First-principles data

- GaMoSbSe<sub>5</sub> [P-3]: r2SCAN+rVV10 volume 24.4 Å³ per atom
- AlSe (aluminum selenide) [P6<sub>3</sub>/mmc]: r2SCAN+rVV10 formation energy -0.82 eV per atom
- Ba<sub>2</sub>AsN<sub>3</sub> [Cmcm]: diffusion Monte Carlo on cohesion (with LDA's fixed nodes) cohesive energy by diffusion Monte Carlo 4.06 eV per atom
- VO (vanadium oxide) [Pm-3m], double counting: following, bands: r2scan, kelvin: 600: r2SCAN+DMFT at 600 K, paramagnetic paramagnet's gap by DMFT 0.0 eV, mass enhancement by DMFT 1.50
- Al2TiS4 [I-42d]: r2SCAN+rVV10 net magnetic moment 0.00 μB per atom
- WMoN<sub>4</sub> (tungsten molybdenum nitride) [Imm2]: r2SCAN formation energy -0.38 eV per atom
- TiMoFe4 [F-43m]: r2SCAN net magnetic moment 1.57 μB per atom
- InSb (indium antimonide) [Pnnm]: r2SCAN+rVV10 volume 35.0 Å³ per atom [expt.: InSb (F-43m): volume = 33.98 Å³/atom (diffraction)]
- Al<sub>7</sub>Si<sub>4</sub> (aluminum silicide) [P-3], NM calculation: r2SCAN volume 17.6 Å³ per atom
- GeMo<sub>2</sub>O<sub>7</sub> [C2]: r2SCAN+rVV10 volume 11.8 Å³ per atom
- P<sub>3</sub>O<sub>7</sub> [Cc]: r2SCAN+rVV10 volume 12.8 Å³ per atom